Simulation summary

trigonal Sn3Pt2S7Se3 (P3m1) by r2SCAN+D3(BJ) -> V/N 22.1 Å^3/atom
trigonal Mg2ZnO3 (P-3m1) by HSE -> computed minimum direct band gap 5.068 eV
orthorhombic C2H4S2 (Pna21) by HSE06+D3 -> distance from C to its farthest first-shell neighbor 1.714 Å
rhombohedral La2PAs (R-3m) by GGA-PBEsol -> cell parameter a 4.272 Å, lattice parameter c 20.94 Å, ρ_calc 5.776 g cm⁻³, mean nearest-neighbour distance 3.010 Å
Zr3O5 (C2/c) by r²SCAN -> V/N 13.2 Å^3/atom
orthorhombic Sr3Ca3Zn2 (Pmm2) by WC (remark: doubtful: it includes the strain energy of another functional's geometry) -> formation enthalpy -0.01 eV atom⁻¹
CrTa4VB6 (P2/m) by HSE -> V/N 11.0 Å^3/atom
tetragonal CsRbWO4 (I-4), with the lattice vectors of CsRbOsO4 by r²SCAN -> computed minimum direct band gap 5.057 eV
cubic P (Pa-3) by r2SCAN+rVV10 -> onset of the high-absorption region (α ≥ 10/μm) 2.561 eV, optical reflectivity at a wavelength of 589 nm 23.54 %, n at 589 nm 2.875, imaginary refractive index (589 nm) 0.155, n at 193 nm 1.824, imaginary refractive index (193 nm) 0.000 [observed: P (white, I-43m): refractive index 2.093 (at 657 nm)]
tetragonal Hf5Cd4Al (P4/mmm) by GGA-PBEsol -> V/N 19.7 Å^3/atom
orthorhombic MgRuIn (Amm2) by HISS -> V/N 16.7 Å^3/atom
monoclinic Ga4TaNb3O16 (C2) by GW (G0W0@r2SCAN) -> computed minimum direct band gap 5.054 eV
trigonal ScLuAl2O6 (P-3m1) by SevenNet-l3i5+D3(BJ) (machine-learned potential) -> elastic constant C44 135.9 GPa, Poisson's ratio (Hill) 0.292, aggregate compressional wave velocity VP 7.500 km s⁻¹, polycrystalline transverse sound velocity 4.067 km s⁻¹, θD^el 611.2 K
Y2Mn3CoSi4 (P-4m2) by GGA-PBEsol -> net magnetization 0.50 μB/atom
tetragonal BaAl2SnO6 (P4/mmm) by SevenNet-0 (machine-learned potential) -> elastic constant C44 41.24 GPa, Poisson's ratio (Hill) 0.419
tetragonal MgAu2F12 (P-4m2), at 0.5 GPa by r2SCAN+D3(BJ) -> cell parameter a 5.900 Å, lattice parameter c 6.347 Å, ρ_calc 4.857 g cm⁻³, mean nearest-neighbour distance 1.945 Å, min. F–1NN distance 1.902 Å, distance from F to its farthest first-shell neighbor 1.932 Å
rhombohedral Hg3Zn2S5 (R3m), +2% biaxial strain parallel to (11-20), zero out-of-plane strain by HSE -> computed bandgap energy 0.89 eV
orthorhombic Sc2PtAgAl4 (Amm2) by SevenNet-0 (machine-learned potential) (remark: without LO-TO splitting) -> highest phonon wavenumber at q = 0 (without LO–TO splitting) 362 cm^-1
tetragonal SmCo2P2 (I4/mmm), uniaxially strained by +0.8% along [001] by GGA-PBEsol -> electronic DOS in a window of about ±0.2 eV centered on the Fermi energy 2.095 states/eV per atom, spin polarisation near the Fermi level 79.77 %, largest on-site spin moment 5.310 μ_B, strain energy 0.357 meV/atom, tension-positive uniaxial stress 0.766 GPa
wurtz-stannite AgCd2GaS4, uniaxially strained by -2.4% along [001] by r²SCAN -> cell parameter a 8.239 Å, lattice constant b 6.986 Å, lattice parameter c 6.475 Å, ρ_calc 4.729 g cm⁻³, mean nearest-neighbour distance 2.374 Å, min. Ag–1NN distance 2.554 Å [observed: AgCd2GaS4 (Pmn21): a = 8.139, b = 6.939, c = 6.601 Å (on the paper's own axes); unstrained AgCd2GaS4 (orthorhombic, Pmn21): density 4.7557 g/cm³ (X-ray density)]
rhombohedral Ca4RhAg3 (R-3m) by GGA-PBEsol (remark: without LO-TO splitting) -> highest phonon wavenumber at q = 0 (without LO–TO splitting) 210 cm^-1
hexagonal PtTe (P63/mmc) by HSEsol -> computed bandgap energy 0.00 eV [observed: PtTe (R-3m): band gap 0 eV (a metal, no gap)]
rhombohedral PtNi2Cd4 (R-3m) by SevenNet-l3i5 (machine-learned potential) -> Hill shear modulus 18.45 GPa, Hill-averaged Young's modulus 51.51 GPa, elastic constant C11 103.1 GPa, elastic constant C12 78.14 GPa, elastic constant C13 67.43 GPa, elastic constant C33 110.2 GPa
Hf4Zn2Cd5 (P2/m) by r²SCAN -> Cd-site bond distance averaged over the first neighbor shell 3.037 Å